First-principles data

LDA run on HfCoPtSi2 (Cmme, No. 67) (remark: doubtful: it includes the strain energy of another functional's geometry) finished: energy of formation = -0.8 eV/atom
PBEsol run on Pt3NiAl4 (R3), -1% uniaxial strain along [1-100] (remark: doubtful) finished: density of states within about 0.2 eV of the Fermi level = 0.189 states/eV per atom
Vashishta (force field) run on wurtzite carborundum, (0001) in-plane biaxial strain of +1.5%, no out-of-plane cell relaxation (remark: without LO-TO splitting) finished: top optical phonon = 972 cm-1; vs experimental value: unstrained SiC (3-layer polytype, F-43m): highest zone-centre phonon 795 cm⁻¹ (Raman)
SevenNet-l3i5 (machine-learned potential) run on BaSnZrNbO6 (F-43m, No. 216) finished: volume = 15 Å³/atom
HSE06@PBE run on hexagonal cesium magnesium trichloride, (0001) in-plane biaxial strain of -3.6%, no out-of-plane cell relaxation finished: computed band gap = 6.7 eV; vs experimental value: unstrained CsMgCl3 (P63/mmc): band gap 8.5 eV
PBEsol run on A15 Ta3Si finished: volume = 16 Å³/atom
HSE06 run on SnC (tin monocarbide) (F-43m, No. 216), keeping the TiC lattice finished: computed band gap = 2.0 eV
PBEsol run on GaAl3N4 (C2/m), +2% biaxial strain in the (001) plane finished: mean electron mass = 0.27 m_e
LDA run on AgNiAsCl (R3m) (remark: doubtful: the average over energy may be far from the value at the Fermi level itself, and can even change the other way) finished: density of states within about 0.2 eV of the Fermi level = 0.608 states/eV per atom
PET-OMat-S (machine-learned potential) run on Hg2STe (P3m1) finished: volume = 32 Å³/atom
PBE run on Lu4ScGaAl2O12 (R3, No. 146), under uniaxial strain of +2.4% in the [1-100] direction finished: computed smallest direct gap = 3.665 eV
r²SCAN run on LiCuHf4S8 (F-43m, No. 216) finished: density of states within about 0.4 eV of the Fermi level = 0.348 states/eV per atom
PBE run on W2ReO9 (Cmmm, No. 65) finished: volume = 14 Å³/atom
PBE+D3(BJ) run on PbSiPAs (R3m, No. 160) finished: volume = 27 Å³/atom
PBEsol run on Fe3CoPd8 (P2/m, No. 10) finished: density of states within about 0.4 eV of the Fermi level = 0.838 states/eV per atom, spin polarisation near the Fermi level = -51.67 %, largest spin moment on one atom = 3.202 μB
GW (G0W0 from PBE) run on Ga2AlN3 (P3m1), +6.75% shear strain between [1-100] and [0001] finished: computed band gap = 3.2 eV; vs experimental value: Ga2AlN3 (alloy, P63mc): band gap 4.09 eV (film, photoluminescence peak)
r²SCAN run on Cu7AuIn4 (P2/m, No. 10) finished: density of states within about 0.4 eV of the Fermi level = 0.222 states/eV per atom
PBE run on Sc2InN3 (P-3m1, No. 164) finished: computed smallest direct gap = 2.134 eV
PBE+D3(BJ) run on ZrCl4 (P2/c), -1% uniaxial strain along [100] finished: lowest optical phonon at the zone centre (negative if imaginary) = 44.63 cm⁻¹, mean electronic relative permittivity = 3.389, long-wavelength refractive index (mean over directions) = 1.841
PBE0 run on InGaZnO4 (indium gallium zinc oxide) (R3m, No. 160), under uniaxial strain of -1.5% in the [0001] direction finished: computed smallest direct gap = 3.907 eV; vs experimental value: unstrained InGaZnO4 (R-3m): band gap 3.27 eV (powder, optical gap)
WC run on HfZrNbSe6, 2D sheet finished: work function = 5.2 eV
PBEsol run on PtNiSi2 (Pmc21, No. 26) finished: density of states within about 0.4 eV of the Fermi level = 0.264 states/eV per atom
MACE-MPA-0 (machine-learned potential) run on ReNiP (F-43m, No. 216) finished: energy of formation = 0.6 eV/atom
PBEsol run on ZrCd2 (Fd-3m, No. 227) finished: Poisson's ratio (Hill average) = 0.295, longitudinal speed of sound in a polycrystal = 4.361 km/s, transverse speed of sound in a polycrystal = 2.351 km/s, elastic Debye temperature = 283.6 K